Computed values

δ′-dititanium nitride(110) surface, 7.3 Å slab
functional: PET-OMat-S (machine-learned potential)
E_surf: 2.54 J/m²

Mo2WS4Te2, nanosheet
functional: GGA-PBEsol
theoretical energy gap: 1.47 eV

MnHgO3 (Pm-3m)
functional: GGA-PBEsol
remark: doubtful
density of states within about 0.4 eV of the Fermi energy: 0.378 states/eV per atom
degree of spin polarisation around EF: 64.16 %

Cd3Mg4O7 (C2/m)
functional: GGA-PBEsol
remark: doubtful: it includes the strain energy of another functional's geometry
E_form: -2.00 eV atom⁻¹

SnZrS2Se2 (P3m1)
functional: PBE+D3(BJ)
a-axis lattice constant: 3.720 Å
c-axis lattice parameter: 11.80 Å

Pb4PtRh(110) surface (Cmme), 5.1 Å slab
functional: PET-OMAD-S (machine-learned potential)
E_surf: 0.62 J/m²

TiRuNiAl (P4mm)
functional: SevenNet-l3i5 (machine-learned potential)
average volume per atom: 13.6 A^3/atom

TaNbN2 (Pmm2), neutral N vacancy (next to 2 Nb and 4 Ta), 32-atom cell, from the pure elements
functional: PET-MAD-S 1.6 (machine-learned potential)
formation energy E_f: 3.53 eV

Ni3Pd(110) surface (Pmmm), 8.3 Å slab
functional: GGA-PBEsol
average nearest-neighbour interatomic distance: 2.442 Å
vertical distance between the film's topmost and bottommost nuclei: 6.418 Å
minimum interatomic distance: 2.388 Å

Zn4MgSSe4 (R3m)
functional: PET-OMat-S (machine-learned potential)
C44: 21.05 GPa

ZrHf2S5Se (Cm)
functional: PBE+D3(BJ)
remark: doubtful
electron effective mass: 0.54 m₀

Al3InSc2N6(10-10) surface (P31m), 14.8 Å slab
functional: GGA-PBEsol
ionisation energy: 4.30 eV

silver bismuth sulphide(11-20) surface (R-3m), 6.0 Å slab
functional: GGA-PBEsol
work function Φ: 4.49 eV

zinc germanium dinitride(11-20) surface (R3m), 4.8 Å slab
functional: GGA-PBE
EA: 5.08 eV

In4TeSe2S (Pm)
functional: PBE+D3(BJ)
electron effective mass: 0.08 m₀

4H-carborundum(10-10) surface, H-passivated thin film, t = 8.0 Å
functional: HSE06@PBE
theoretical energy gap: 3.76 eV
lab value: bulk SiC (4H, P63mc): band gap 3.2 eV (300 K)

SnMg2SiN4(100) surface (I-4), 4.7 Å slab
functional: r2SCAN+D3(BJ)
EA: 3.33 eV

NbW2S4Se2 (Cm)
functional: GGA-PBE
density of states within about 0.4 eV of the Fermi energy: 0.307 states/eV per atom

alpha-trigermanium tetranitride, v_Ge (q = 0) center (site 1 of 2), 28-atom supercell
functional: GGA-PBE
theoretical width of the largest electronic gap close to EF: 1.355 eV
theoretical E_gap (HOMO-LUMO): 0.000 eV

InGa2Se2S (Cm), sheet, 2 layers
functional: PBE0@PBE
theoretical energy gap: 2.83 eV

B1 yttrium(III) nitride
functional: GGA-PBEsol
remark: doubtful: the gap is so narrow that the bands may be crossed or inverted
theoretical direct gap Eg,dir: 0.510 eV
lab value: smallest direct gap 1.45 eV (powder, optical absorption edge)

B1 zinc telluride
functional: GGA-PBEsol
average volume per atom: 22.5 A^3/atom
lab value: ZnTe (F-43m): volume 28.22 Å³/atom (diffraction)

CoTiSi4(010) surface (Amm2), 5.2 Å slab
functional: r2SCAN meta-GGA
remark: doubtful: the cell's symmetry or starting geometry may have kept it from a lower structure
vertical distance between the film's topmost and bottommost nuclei: 3.719 Å

TiSn3S4Te4 (R3m), neutral S vacancy (next to 3 Sn), 24-atom cell
functional: GGA-PBEsol
average outward displacement of the defect's nearest neighbors: -0.065 Å
greatest distance moved by any host atom: 0.572 Å

wurtzite gallium monophosphide(10-10) surface (P63mc), 6.7 Å slab
functional: GGA-PBE
E_surf: 0.62 J/m²
lab value: GaP (zinc-blende, F-43m): surface energy 1.9 J/m² ((110) face)

Ni3Fe (Pmmn), (100) surface, 8.1 Å film
functional: GGA-PBE
magnetic moment: 1.21 μ_B/atom

Zn4SeO3 (P-43m)
functional: AM05
theoretical energy gap: 0.00 eV

Ga4P3N (P-43m)
functional: optB88-vdW
density of states within about 0.4 eV of the Fermi energy: 0.042 states/eV per atom
E_mix (ref. GaN and GaP, both F-43m): 147.3 meV per atom

ZnMg3F8 (Pmmm), v_F (q = 0) center (site 2 of 4), 36-atom supercell
functional: GGA-PBE
remark: doubtful
net spin magnetic moment per cell: 1 μB

wurtzite boron monophosphide (P63mc)
functional: PET-OMat-S (machine-learned potential)
E_form: -0.41 eV atom⁻¹
lab value: BP (cubic, F-43m): formation enthalpy -27.6 kcal/mol (298 K)

ScHf3Al12 (P4mm), neutral Al vacancy (site 1 of 8), 32-atom cell
functional: GGA-PBE
density of states within about 0.4 eV of the Fermi energy: 0.345 states/eV per atom

GaAuLi2(110) surface (F-43m), 4.4 Å slab
functional: r2SCAN+SOC
work function Φ: 3.16 eV